DFT results

When TlGeI3 [No. 62] is calculated with r2SCAN+rVV10, the rms displacement at 298 K (Tl, a) is 0.254 Å, the rms displacement at 298 K (Tl, b) is 0.183 Å, the rms displacement at 298 K (Tl, c) is 0.202 Å, the rms displacement at 298 K (Ge, a) is 0.161 Å, the rms displacement at 298 K (Ge, b) is 0.163 Å and the rms displacement at 298 K (Ge, c) is 0.154 Å. We ran r2SCAN+SOC on holes in Ba2Y2O5 [P4/mmm] and found that its Seebeck coefficient at 300 K (doping 1e+18 per cm³) is 591 μV/K, its Seebeck coefficient at 300 K (doping 1e+19 per cm³) is 393 μV/K, its Seebeck coefficient at 300 K (doping 1e+20 per cm³) is 197 μV/K and its Seebeck coefficient at 300 K (doping 1e+21 per cm³) is 82 μV/K. We ran r2SCAN+SOC on ordered Mg0.25Hg0.75Se [No. 215] (remark: The undoped crystal's own electrons and holes change the coefficient by 10 μV/K or more up to 10¹⁸ per cm³ at 300 K, up to 10¹⁹ at 600 K and up to 10²⁰ at 900 K, and the second set's often at heavier doping and lower temperature too. Those values, of which some even have their sign reversed, hang on the gap, and on giving electrons and holes the same relaxation time. r2SCAN usually makes a gap too narrow. HSE06 gives these bands a gap of 0.65 eV) and found that its undoped Seebeck coefficient with scattering by density of states (300 K) is -307 μV/K, its undoped Seebeck coefficient with scattering by density of states (600 K) is -138 μV/K and its undoped Seebeck coefficient with scattering by density of states (900 K) is -93 μV/K. We ran r2SCAN+U on Co2(TeO3)F2 [Pnma] and found that its energy above hull is 0.0 meV/atom, its density is 5.47 g/cm³ and its formation energy with spin-orbit coupling is -1.683 eV/atom. We ran r2SCAN+SOC on Li3NdSb2 [No. 164] (remark: The undoped crystal's own electrons and holes change the coefficient by 10 μV/K or more up to 10¹⁹ per cm³ at 300 K, up to 10²⁰ at 600 K and up to 10²⁰ at 900 K, and the second set's often at heavier doping and lower temperature too. Those values, of which some even have their sign reversed, hang on the overlap, and on giving electrons and holes the same relaxation time. r2SCAN can close a real gap. In the DFT code and without spin-orbit coupling, HSE06 gives these bands a gap of 0.07 eV) and found that its undoped Seebeck coefficient with scattering by density of states (300 K) is 35 μV/K, its undoped Seebeck coefficient with scattering by density of states (600 K) is 36 μV/K and its undoped Seebeck coefficient with scattering by density of states (900 K) is 37 μV/K. When holes in the valence band of RbInTe2 [No. 140] is calculated with HSE06+SOC, the Seebeck coefficient at 900 K (doping 1e+18 per cm³) is 687 μV/K, the Seebeck coefficient at 900 K (doping 1e+19 per cm³) is 489 μV/K, the Seebeck coefficient at 900 K (doping 1e+20 per cm³) is 295 μV/K and the Seebeck coefficient at 900 K (doping 1e+21 per cm³) is 116 μV/K. When holes in Sr2CoTaO6 [Fm-3m] is calculated with r2SCAN+U+SOC, the Seebeck coefficient at 900 K (doping 1e+18 per cm³) is 931 μV/K, the Seebeck coefficient at 900 K (doping 1e+19 per cm³) is 733 μV/K, the Seebeck coefficient at 900 K (doping 1e+20 per cm³) is 534 μV/K and the Seebeck coefficient at 900 K (doping 1e+21 per cm³) is 336 μV/K. When electron carriers in Ba2Bi2O5 [No. 14] is calculated with r2SCAN+SOC, the Seebeck coefficient at 900 K (doping 1e+18 per cm³) is -584 μV/K, the Seebeck coefficient at 900 K (doping 1e+19 per cm³) is -386 μV/K, the Seebeck coefficient at 900 K (doping 1e+20 per cm³) is -199 μV/K and the Seebeck coefficient at 900 K (doping 1e+21 per cm³) is -58 μV/K. When electron carriers in Al11O15N [No. 1] is calculated with r2SCAN+SOC, the Seebeck coefficient at 300 K (doping 1e+18 per cm³) is -374 μV/K, the Seebeck coefficient at 300 K (doping 1e+19 per cm³) is -186 μV/K and the Seebeck coefficient at 300 K (doping 1e+20 per cm³) is -55 μV/K. When 2H-WS2 is calculated with r2SCAN and r2SCAN+rVV10, the electronic permittivity is 10.5, the ionic permittivity is 0.02, the refractive index is 3.24, the birefringence is 1.350, the reflectance below the gap is 0.279 and the electronic polarisability is 9.99 Å³ per formula unit. In experiments on it, the refractive index is 2.44 (layered, uniaxial, at 1550 nm, along c, spectroscopic ellipsometry) and the size of the birefringence is 1.31 (roughly, optically negative, for light of 1,550 nm, by spectroscopic ellipsometry, on exfoliated multilayer flakes). In experiments on WS2 (3R, R3m), the electronic permittivity is 6.8 (along c, 77 K, derived from reflectance at 0.83 um, liquid-nitrogen temperature). We ran DFT (r2SCAN) on Hf(CN2)2 [No. 60] and found that its mean longitudinal polar phonon is 69 meV. We ran DFT (r2SCAN) on CaBiO2Cl [No. 11] (absolute temperature 300 K) and found that its median speed (heat carriers along the best direction) is 1.8 km/s and its median lifetime (heat carriers along the best direction) is 6.4 ps.